DFT results

trigonal Mg2Ga2S2Se3 (space group P-3m1), 2D form, 2-layer | HSE06+D3 | computed band-gap energy: 1.74 eV
(1 0 0)-oriented tetragonal ordered Ba0.5Ca0.5Te2 surface (space group P4/nbm), 13.8 Å slab | DFT-LDA | computed band-gap energy: 0.80 eV
BaAg2Ge2 (space group I4/mmm), (100) surface, 6.8 Å film | r2SCAN meta-GGA | computed band-gap energy: 0.00 eV
MnIr2Al3 (space group P4/mmm), (101) surface, 11.2 Å film | r2SCAN meta-GGA | computed band-gap energy: 0.00 eV
(11-20)-oriented hexagonal Be2Hf surface (space group P6/mmm), 11.3 Å slab | r2SCAN+SOC | computed band-gap energy: 0.00 eV
hexagonal TiTaAl (space group P63/mmc) | PBEsol+DMFT | computed band-gap energy: 0.00 eV
Ti2Br5I (space group Amm2) | rVV10 (remark: doubtful: the gap is so narrow that the bands may be crossed or inverted) | computed band-gap energy: 0.04 eV
LiGaSe2 (space group P-4m2) | HSE06 hybrid DFT | computed band-gap energy: 2.31 eV [experimental value: LiGaSe2 (Pna21): band gap 3.13 eV (295 K, optical transmittance)]
V4N3, (100) film, about 8 Å thick, with Nb for the outermost V | HSE06 hybrid DFT | computed band-gap energy: 0.00 eV
(0 1 0)-oriented monoclinic Ni2GaS3 surface (space group Cc), 5.4 Å slab | HISS | computed band-gap energy: 0.00 eV
monoclinic K2AcBiTe4 (space group P2/m) | revPBE0 | computed band-gap energy: 2.73 eV
Ir2Cu3Al3 (space group P3m1), (11-20) surface, 10.4 Å film | r2SCAN meta-GGA | computed band-gap energy: 0.00 eV
(0 0 1)-oriented cubic IrSbTe surface (space group P213), 12.8 Å slab | N12-SX | computed band-gap energy: 0.84 eV
hexagonal Ag3Zn3In (space group P63/m) | HSE12s | computed band-gap energy: 0.00 eV
(0 1 0)-oriented orthorhombic CsCNSe surface (space group Pnma), 12.7 Å slab | WC | computed band-gap energy: 4.00 eV
(1 0 0)-oriented tetragonal HfPtPd2 surface (space group I4/mmm), 5.9 Å slab | rev-vdW-DF2 | computed band-gap energy: 0.00 eV
(1 1 0)-oriented tetragonal WPt5Zn4 surface (space group P4/mmm), 7.9 Å slab | OFR2 | computed band-gap energy: 0.00 eV
orthorhombic HfTa2TiSi2 (space group Pmc21) | HSE03 | computed band-gap energy: 0.00 eV
(3 1 1)-oriented cubic Sr2Rh surface (space group Fm-3m), 10.9 Å slab | HSE06 hybrid DFT | computed band-gap energy: 0.00 eV
(1 1 0)-oriented orthorhombic La2OSe2 surface (space group Cmc21), 16.1 Å slab | HSE06 hybrid DFT | computed band-gap energy: 2.20 eV
Sc2CoGa, (110)-oriented film, thickness ≈ 9 Å | HSE06 hybrid DFT (remark: not the ground state) | computed band-gap energy: 0.00 eV
(0 1 0)-oriented orthorhombic V2Pt3Pd surface (space group Cmmm), 11.4 Å slab | HSE06 hybrid DFT | computed band-gap energy: 0.00 eV
orthorhombic ZrMoGe (space group Pnma) | vdW-DF2 | computed band-gap energy: 0.00 eV
SrPtH4 (space group Immm) | vdW-DF3-opt1 | computed band-gap energy: 1.37 eV